Computed values

tetragonal Al2CoNiRu (I4mm, No. 107); DFT (PBE); net magnetic moment μ: 0.48 μB per atom
BaScGa8 (C2/m); SCAN (remark: doubtful); average DOS within approximately ±0.2 eV of the Fermi level: 0.357 states/eV per atom
simple cubic Sb, at a pressure of 8 GPa; PBE+D3(BJ) (remark: doubtful); average DOS within approximately ±0.2 eV of the Fermi level: 0.423 states/eV per atom
tetragonal SiGeO4 (P-42_1m, No. 113); DFT (PBE); calculated Eg: 2.88 eV
Ba2TiNbSe6 (P-3m1); SevenNet-0 (machine-learned potential); formation enthalpy: -1.42 eV/atom
tetragonal CoFeMn (I4mm, No. 107); BLYP (remark: doubtful); atomic volume: 11.4 Å³ per atom
La2TaNbO8 (P2); AM05; hole effective mass (harmonic mean over directions): 1.905 m0
monoclinic Er2Si2O7 (C2/m, No. 12); rigid-ion Morse (force field); atomic volume: 13.0 Å³ per atom [lab value: Er2Si2O7 (P21/c): volume = 12.69 Å³/atom (diffraction)]
NaBiTi2O6 (P4mm), at 4 GPa; DFT-LDA; atomic volume: 11.3 Å³ per atom
RuAg (P63/mmc); MACE-MPA-0 (machine-learned potential); atomic volume: 15.6 Å³ per atom
tetragonal ZnCu2GeTe4 (I-42m, No. 121), +2.4% (001) biaxial strain, out-of-plane dimension fixed; DFT-LDA (remark: doubtful); average DOS within approximately ±0.2 eV of the Fermi level: 0.106 states/eV per atom
tetragonal TiZrSr2O6 (P4mm, No. 99); PW91+U; electron band mass: 0.67 m0